Computed values

Formula, Space group, Method, Remark, Result, observed
W3Mo5, No. 5, PET-OMAD-S (machine-learned potential), -, bulk modulus K 273 GPa, -
WMoS2Se2, No. 156, PBE+D3(BJ), doubtful: the gap is so narrow that the bands may be crossed or inverted, computed band gap Eg 0.05 eV, "WMoS2Se2 (alloy, P63/mmc): optical gap 1.74 eV (nanostructure, UV-Vis absorbance)"